Calculated properties

According to AM05, Hf6W6BiSb3 (No. 146) (remark: doubtful: it includes the strain energy of another functional's geometry) has a ΔE_mix vs. R32 Hf3W3Sb2 and R32 Hf3W3Bi2 of 0.179 meV/atom.
According to DFT (r2SCAN), a neutral vacancy on the O sublattice (V_{O}) in cubic MoO3 (32-atom cell) has a DOS near EF (about ±0.4 eV) of 0.153 states/eV per atom.
At the DFT (LDA) level, the (11-20) surface of AlGaO3 (R3c) (4.9 Å film) shows a calculated direct band gap of 2.133 eV. Measurements on AlGaO3 (alloy, R-3c) find a band gap of 6.45 eV (film, XPS energy-loss onset).
According to DFT-PBEsol, rutile-type NiF2 (under -0.8% of biaxial strain in the (001) plane) has a maximum local spin moment of 1.559 μ_B. As measured, unstrained NiF2 (rutile, P42/mnm) has an ordered moment of 2 μB (for Ni).